DFT results

Crystal & Space group & System & measured & Theory & Remark & Calculated band gap [eV] \\
\hline
Si$_2$CN$_4$ & Aea2 & under biaxial strain of +2% in the (001) plane & - & HSE06@PBE & - & 5.7 \\
ordered Ge$_{0.5}$Si$_{0.5}$O$_2$ & Cmmm & in the SnSiO$_4$ lattice & - & PBEsol & - & 1.1 \\
MnFe3Ni3Co & Pmm2 & at 3 GPa & - & PBEsol & - & 0.0 \\
AgInTe$_2$ (silver indium ditelluride) & R3m & under biaxial strain of +0.8% in the (11$\bar{2}$0) plane & unstrained AgInTe2 (I-42d): band gap 1.0 eV (approximate) & PBE & - & 0.0 \\
WSeTe & P6$_3$mc & under biaxial strain of -1.5% in the (0001) plane & - & HSE06@PBE & - & 1.1 \\
ordered W$_{0.5}$Mo$_{0.5}$O$_3$ & - & ultrathin sheet, ε$_{biax}$ = +1.6% in plane & - & HSE06 & - & 1.1 \\
LiOH (anhydrous lithium hydroxide) & R3m & ε_[0001] = -1.5%, uniaxial & - & GW (G₀W₀@PBE) & - & 7.8 \\
ZrS$_3$ (zirconium trisulphide) & P2$_1$/m & under biaxial strain of +2% in the (001) plane & unstrained ZrS3 (monoclinic, P21/m): optical gap 2.17 eV (single crystal, optical transmission) & LDA & - & 1.1 \\
ordered Mg$_{0.5}$Cd$_{0.25}$Zn$_{0.25}$O & P4mm & ε_[110] = +0.8%, uniaxial & - & PBE0@PBE & - & 2.8 \\
ordered AlP$_{0.5}$Sb$_{0.5}$ & R3m & under biaxial strain of -0.5% in the (0001) plane & - & HSE06 & - & 1.1 \\
Bi$_3$SbSe$_6$ & - & ultrathin sheet & - & r²SCAN+rVV10 & - & 1.0 \\
TaNb$_2$CN$_2$ & P$\bar{6}$m2 & under biaxial strain of +3% in the (0001) plane & - & PBEsol & - & 0.0 \\
ordered Hg$_{0.5}$Cd$_{0.5}$Se & P3m1 & at p = 1 GPa & - & PBE0 & - & 1.2 \\
CuPt-ordered In$_{0.5}$Ga$_{0.5}$As & - & under biaxial strain of -1.2% in the (0001) plane & In0.5Ga0.5As (alloy): band gap 0.8 eV (polycrystal, 100 K, direct, n = 5e16 to 2.5e18 cm-3, photoconductivity) & PBEsol & - & 0.0 \\
TiNbSi2 & Pmmm & -1.5% uniaxial strain along [010] & - & PBEsol & - & 0.0 \\
LaTaP2Cl2 & R-3m & at 2 GPa & - & HSE06+D3(BJ)-ATM & - & 0.2 \\
Al4SbAs3 & P-43m & -3% uniaxial strain along [001] & - & HSE06 & - & 1.3 \\
ordered Ge$_{1.5}$Si$_{1.5}$N$_4$ & R$\bar{3}$m & - & - & GLLB-SC & - & 4.3 \\
ScTaO$_4$ (scandium orthotantalate) & Pc & at p = 12 GPa & - & PBE0 & - & 5.8 \\
NaBa$_3$N & P6$_3$/mmc & +4.5% shear, axes [0001] and [1$\bar{1}$00] & unstrained NaBa3N (P63/mmc): band gap 0 eV (metallic, no gap) & LDA & - & 0.0 \\
perovskite potassium metatantalate & - & under biaxial strain of -3% in the (001) plane & unstrained KTaO3 (Pm-3m): band gap 3.4 eV & GW (G₀W₀@PBE) & - & 3.5 \\
GaAlB2N4 & P3m1 & - & - & rev-vdW-DF2 & doubtful: the gap is so narrow that the bands may be crossed or inverted & 0.1 \\
MgGeO$_3$ (magnesium metagermanate) & C2/m & under biaxial strain of -1.5% in the (001) plane & unstrained MgGeO3 (Pbca): optical gap 5.68 eV (polycrystal, 295 K, diffuse reflectance) & PBE & - & 2.6 \\
GeSn3O8 & C2/m & - & - & HSE06@PBE & - & 2.7 \\